According to PET-OMat-S (machine-learned potential), Heusler TiCo2Sn has a volume per atom of 14.1 A^3/atom. Experiment gives TiCo2Sn (Fm-3m) a volume of 13.96 Å³/atom (diffraction).

According to PET-OMAD-S+D3(BJ) (machine-learned potential), orthorhombic ordered W0.5Mo0.5Se2 (Pmmn) (-3% [001] uniaxial strain) has a lowest ω_opt(Γ) (< 0 if imaginary) of 29.57 cm-1.

According to DFT-PBE, monoclinic IrAgCdSn (P21) ((100) biaxial strain, ε = -1.6%) has a longest Ag–X distance (X = first-shell neighbor) of 3.359 Å and a perpendicular strain ε⊥ along the (100) normal of 1.295 %.

According to PET-OMat-S (machine-learned potential), Au2CuSn3 (Cm) (-3% biaxial strain in the (010) plane, other dimensions held) has a strain energy of 23.66 meV atom⁻¹ and an average in-plane stress (tensile positive) of -6.022 GPa.

At the DFT-r2SCAN level, rhombohedral GeSiCSn (R3m) shows an enthalpy of formation of 0.34 eV atom⁻¹.

According to SevenNet-0 (machine-learned potential), tetragonal Bi2O2Te (bismuth oxytelluride) (I4/mmm) has a volume per atom of 20.8 A^3/atom.

At the RPBE level, tetragonal Sr3Hf2SnO9 (P4/mmm) (shear strain of +1.8% between the [110] and [001] directions) shows a calculated direct band gap of 3.044 eV.

At the DFT-PBE level, orthorhombic TiVSi4 (F222) shows a volume per atom of 13.4 A^3/atom.

At the DFT-PBE level, Na2In2S3 (C2/m) (-0.8% biaxial strain in the (010) plane) shows a longest In–X distance (X = first-shell neighbor) of 2.757 Å and a perpendicular strain ε⊥ along the (010) normal of 0.448 %.

At the r²SCAN+rVV10 level, HfSSe (P3m1) shows a directionally averaged hole effective mass (harmonic mean) of 0.324 m₀, a VRH shear modulus G of 25.96 GPa, an E_Hill of 63.18 GPa, a second-order elastic constant C11 of 140.7 GPa and a second-order elastic constant C12 of 27.86 GPa.

At the DFT-r2SCAN level, rhombohedral InGaZnO4 (IGZO) (R3m) ((0001) biaxial strain, ε = +0.75%) shows a calculated band-gap energy of 1.58 eV. Measurements on unstrained InGaZnO4 (phase not stated) find a band gap of 3.4 eV.

At the DFT-r2SCAN level, monoclinic CdAlS2Cl (P2/m) shows an electron effective mass of 0.28 m₀.

At the DFT-HSE06 level, PVO4 (I41/a) (remark: doubtful) shows a calculated band-gap energy of 1.97 eV.

According to DFT-PBEsol, beta′-AgCd has an average DOS within approximately ±0.2 eV of the Fermi level of 0.249 states/eV per atom.

According to vdW-DF-C09, a sheet of WSSe (+1% uniaxial strain along a shortest lattice vector) has an electron affinity χ of 3.75 eV.

According to DFT-PBEsol, rhombohedral InGaSe3 (R32) (remark: doubtful) has an average DOS within approximately ±0.2 eV of the Fermi level of 0.029 states/eV per atom.

At the PBE+D3(BJ) level, tetragonal FeS (ferrous sulfide) (P4/nmm) ((001) biaxial strain, ε = -0.8%) shows a calculated band-gap energy of 0.00 eV. As measured, FeS (P-62c) has a band gap of 0.1 eV (p-type).

At the DFT-PBEsol level, orthorhombic Si3GeSn2 (Imm2) (+0.8% [001] uniaxial strain) shows a volume per atom of 24.8 A^3/atom.

At the DFT-PBEsol level, monoclinic ordered Hf1.5Zr1.5N2 (Cm) shows a volume per atom of 13.9 A^3/atom.

According to vdW-DF-cx, rhombohedral Be3CdS2Te2 (R3m) (in the unit cell of Be3ZnS2Te2) has a calculated direct band gap of 1.794 eV.

According to PET-OMAD-S (machine-learned potential), orthorhombic WGeO4 (Pnna) ((010) biaxial strain, ε = +0.5%) has a strain energy of 0.389 meV atom⁻¹ and an average in-plane stress (tensile positive) of 0.936 GPa.

According to LAK, delafossite copper scandium oxide (R-3m) (under 6 GPa) has an average DOS within approximately ±0.2 eV of the Fermi level of 0.958 states/eV per atom and a ⟨vF⟩ of 1.536 10⁵ m/s.

At the PET-OMat-S (machine-learned potential) level, Mo3RuCo2Si3 (P3m1) shows a volume per atom of 15.1 A^3/atom.

At the DFT-r2SCAN level, Fe3Co2 (I4/mmm) (+2.25% biaxial strain in the (001) plane) shows a total magnetic moment per atom of 2.42 Bohr magnetons per atom.

At the r²SCAN+rVV10 level, trigonal SnBiBr (P3m1) (remark: without LO-TO splitting) shows a highest-frequency Γ mode without LO–TO splitting of 143 cm-1.

At the DFT (LDA) level, 2H-silicon carbide (P63mc) (wurtzite-type initial configuration) shows a volume per atom of 10.3 A^3/atom. Experimentally, it has a volume of 10.34 Å³/atom (diffraction).

According to DFT-PBEsol, cubic ordered Cd0.25Hg0.75Te (P-43m) has a VRH shear modulus G of 13.99 GPa, an E_Hill of 37.79 GPa, a second-order elastic constant C11 of 52.88 GPa, a second-order elastic constant C12 of 36.75 GPa, a second-order elastic constant C44 of 20.24 GPa and a νH of 0.350.

According to DFT-PBE, half-Heusler ZrCoSb (F-43m) has a volume per atom of 18.9 A^3/atom.

At the SCAN level, hexagonal Ta3C2 (P63/mmc) (remark: doubtful: it includes the strain energy of another functional's geometry) shows an enthalpy of formation of -0.35 eV atom⁻¹.

At the PBE+rVV10L level, InGaTe2 (I222) shows a volume per atom of 29.8 A^3/atom.

According to HSE06@PBE, cubic BaZrO3 (Pm-3m) (started as Pm-3m) has a calculated direct band gap of 5.296 eV. Measurements on it find a smallest direct gap of 4.89 eV (cubic perovskite, UV-visible transmittance).

At the DFT-PBE level, orthorhombic CuMnSeTe (Fmm2) (remark: not the ground state) shows a total magnetic moment per atom of 0.01 Bohr magnetons per atom.